Within SevenNet-l3i5 (machine-learned potential), Ni9AuSn2 (space group P4/mmm, No. 123) is found to have a V/N of 13 Å3/atom.
Within LDA, NbTe3 (space group Cmcm, No. 63) is found to have a V/N of 25 Å3/atom.
SnGeO4 (space group Cmmm) was studied in CHGNet 0.3.0+D3(BJ) (machine-learned potential), where its V/N equals 11 Å3/atom.
Within r2SCAN, Hf3NbCN2 (space group Imm2, No. 44) is found to have a V/N of 13 Å3/atom.
CuAgCdSnSe2Te2 (space group P1, No. 1) was studied in PET-MAD-S 1.6 (machine-learned potential), where its V/N equals 29 Å3/atom.
As measured, WCo3 (P63/mmc) has a volume of 11.69 Å³/atom (diffraction). Within EAM (force field), WCo3 (space group R-3m, No. 166) is found to have a V/N of 12 Å3/atom.
Within PBE+U, Ba3Co2O6 (space group I4/mmm, No. 139) is found to have a V/N of 16 Å3/atom.
ZrNi2In5 (space group I4/mmm, No. 139) (ε_biax = +1% in the (001) plane) was studied in vdW-DF2, where its V/N equals 21 Å3/atom.
LuNiIn2 (space group Cmcm) was studied in PET-OMat-S (machine-learned potential), where its V/N equals 20 Å3/atom.
Within rev-vdW-DF2, VSnS2Se2 (space group P-3m1, No. 164) is found to have a V/N of 22 Å3/atom.
In the lab, Cu2O (Pn-3m) shows a volume of 12.96 Å³/atom (diffraction). Cu2O (space group P42/mnm, No. 136) was studied in r2SCAN, where its V/N equals 11 Å3/atom.
Experimentally, PbWO4 (I41/a) has a volume of 14.87 Å³/atom (1 K, diffraction). Within HSE06, scheelite-type PbWO4 (space group I41/a, No. 88) is found to have a V/N of 15 Å3/atom.
Within PBEsol, AgGe2Te3 (space group C2/c, No. 15) is found to have a V/N of 25 Å3/atom.
In experiments on unstrained CO2 (Pa-3), the volume is 14.82 Å³/atom (150 K, diffraction). Within PET-OMAD-S+D3(BJ) (machine-learned potential), CO2-III (-2.4% [100] uniaxial strain) is found to have a V/N of 15 Å3/atom.
Within r2SCAN, Pb2SnSiAs4 (space group I-42m) is found to have a V/N of 30 Å3/atom.
Within MACE-MPA-0 (machine-learned potential), ZnCdHg3S2Te3 (space group Pm, No. 6) (ε_biax = -0.5% in the (001) plane) is found to have a V/N of 31 Å3/atom.
MgZr6Al (space group Amm2, No. 38) was studied in PBEsol, where its V/N equals 21 Å3/atom.
Within r2SCAN, Ni5GaP (space group P4/mmm, No. 123) (ε_biax = -1% in the (100) plane) is found to have a V/N of 11 Å3/atom.
Mo2Al3 (space group I4/mmm, No. 139) (P = 4.5 GPa) was studied in r2SCAN, where its V/N equals 15 Å3/atom.
Ba2SeH2 (space group I4/mmm, No. 139) (-0.8% [100] uniaxial strain) was studied in HSE06, where its V/N equals 24 Å3/atom.
UOsGa5 (space group P4/mmm, No. 123) (ε_biax = +3% in the (100) plane) was studied in CHGNet 0.3.0 (machine-learned potential), where its V/N equals 19 Å3/atom.
Within r2SCAN, La2Fe2CoPtB4 (space group C222) is found to have a V/N of 14 Å3/atom.
Measurements on PbO (P4/nmm) find a volume of 19.83 Å³/atom (295 K, diffraction). Within HSE06, PbO (space group Fm-3m) is found to have a V/N of 18 Å3/atom.
Within HISS, BaSrO2 (space group P4/mmm) is found to have a V/N of 19 Å3/atom.
Cu3NiAl6 (space group Amm2, No. 38) was studied in PBEsol, where its V/N equals 13 Å3/atom.
Within rev-vdW-DF2, Sn2S3Se (space group Pm, No. 6) is found to have a V/N of 24 Å3/atom.
Within SevenNet-l3i5 (machine-learned potential), ReMoO6 (space group P4/mmm, No. 123) is found to have a V/N of 14 Å3/atom.
Within rev-vdW-DF2, BeSe (space group P-3m1, No. 164) is found to have a V/N of 18 Å3/atom.
MgCuSn2Sb4 (space group I-4) was studied in PET-OMAD-S (machine-learned potential), where its V/N equals 31 Å3/atom.
Within PBEsol, In3GaP2As2 (space group Cmm2, No. 35) is found to have a V/N of 25 Å3/atom.
Cu2Ga4S6IBr (space group P1, No. 1) was studied in r2SCAN, where its V/N equals 22 Å3/atom.
Experimentally, unstrained GaAs (F-43m) has a volume of 22.59 Å³/atom (diffraction). Within GFN1-xTB (tight binding), wurtzite GaAs (ε_biax = -3% in the (11-20) plane) is found to have a V/N of 23 Å3/atom.